{"formula": "wurtzite CdTe", "sg": "P6_3mc", "case": "(10-10) surface, 8.1 Å thick", "experiment": "CdTe (P63mc): band gap 1.47 eV (film, UV-Vis absorption)", "xc": "HSE06", "theoretical smallest direct gap [eV]": 2.134}
{"formula": "TiVO4", "sg": "P-42_1m", "xc": "PW91", "magnetic moment [μB/atom]": 0.2}
{"formula": "CdInAlO4", "sg": "R3m", "xc": "SevenNet-l3i5 (machine-learned potential)", "remark": "without LO-TO splitting", "highest zone-center phonon [cm-1]": 653}
{"formula": "YPb2VO6", "sg": "Amm2", "case": "(010) surface, 6.2 Å thick", "xc": "GGA-PBEsol", "mean distance to the nearest neighbour [Å]": 1.943, "distance between the film's outermost nuclei [Å]": 4.681, "shortest distance between two atoms [Å]": 1.648}
{"formula": "HfV2C3", "sg": "Immm", "xc": "GGA-PBEsol", "mean distance from V to its 6 nearest neighbours [Å]": 2.131}
{"formula": "L12 PdCu3", "sg": "Pm-3m", "case": "(111) surface, 4.3 Å film", "xc": "MEAM (force field)", "surface energy [J/m2]": 1.3}
{"formula": "GeSiO4", "sg": "P2_1/c", "case": "(001) surface, 7.1 Å thick", "xc": "GGA-PBE", "theoretical band gap [eV]": 3.0}
{"formula": "ZnSnN2", "sg": "R3m", "case": "(11-20) surface, 6.8 Å thick", "xc": "GGA-PBE", "ionization potential [eV]": 5.2}
{"formula": "Al2O3", "sg": "R-3", "case": "neutral missing Al atom (v_Al) (site 1 of 3), aluminum-rich, 40 atoms/cell", "xc": "SCAN", "remark": "doubtful: it includes the strain energy of another functional's geometry", "formation energy [eV]": 13.3}
{"formula": "AuCuSn2", "sg": "P-3m1", "xc": "GGA-PBEsol", "density of states within about 0.2 eV of the Fermi level [states/eV per atom]": 0.321, "mean Fermi velocity [10⁵ m/s]": 11.36, "shear modulus (Hill average) [GPa]": 32.00, "Young's modulus (Hill average) [GPa]": 86.12, "elastic constant C11 [GPa]": 122.4, "elastic constant C12 [GPa]": 82.71}
{"formula": "CsI", "sg": "Fm-3m", "case": "(001) surface, 7.6 Å thick", "experiment": "bulk CsI (Pm-3m): band gap 6.4 eV (host lattice of activated phosphor)", "xc": "HSE06", "theoretical smallest direct gap [eV]": 4.914}
{"formula": "WMoSTe3", "sg": "P3m1", "case": "neutral Cu in an interstitial position (Cu_i), 24-atom supercell, elemental reference states", "xc": "rVV10", "formation energy [eV]": 1.3}
{"formula": "Sc3Ga2N5", "sg": "I4/mmm", "xc": "GGA-PBE", "remark": "doubtful: it includes the strain energy of another functional's geometry", "formation energy [eV/atom]": -1.3}
{"formula": "Cd3SeTe2", "sg": "Imm2", "case": "(010) surface, 20.2 Å thick", "xc": "PBEsol+D3(BJ)", "ionization potential [eV]": 5.3}
{"formula": "Zr5CN4", "sg": "C2/m", "case": "(100) surface, 18.7 Å thick", "xc": "r²SCAN", "density of states within about 0.2 eV of the Fermi level [states/eV per atom]": 0.298}
{"formula": "BaSrF4", "sg": "R-3m", "xc": "GGA-PBE", "static dielectric constant": 8}
{"formula": "GaAlN2", "sg": "P3m1", "case": "(11-20) surface, 6.3 Å thick", "xc": "GGA-PBEsol", "ionization potential [eV]": 5.9}
{"formula": "In3Al3As5Sb", "sg": "Cm", "case": "neutral Sb-on-In antisite (Sb_In) (site 2 of 3), 36-atom supercell, elemental reference states", "xc": "GGA-PBE", "remark": "doubtful", "formation energy [eV]": 1.4}
{"formula": "Al2PAs", "sg": "R3m", "case": "(11-20) surface, 17.9 Å thick", "xc": "MS2", "ionization potential [eV]": 5.7}
{"formula": "Cs3RbH4", "sg": "Pm-3m", "xc": "SCAN", "theoretical band gap [eV]": 2.1}
{"formula": "Pb2SnGeS4", "sg": "Pm", "xc": "r2SCAN+rVV10", "remark": "doubtful: it includes the strain energy of another functional's geometry", "formation energy [eV/atom]": -0.6}
{"formula": "CuS2", "sg": "Pa-3", "case": "neutral S interstitial, 24-atom cell", "xc": "GGA-PBEsol", "density of states within about 0.4 eV of the Fermi level [states/eV per atom]": 0.425}
{"formula": "Hf2TiC2O", "sg": "I4/mmm", "xc": "MACE-MPA-0 (machine-learned potential)", "volume [Å³/atom]": 12}
{"formula": "HfNbNO3", "sg": "P2_1", "case": "(100) surface, 5.0 Å thick", "xc": "PBE0@PBE", "electron affinity [eV]": 3.7}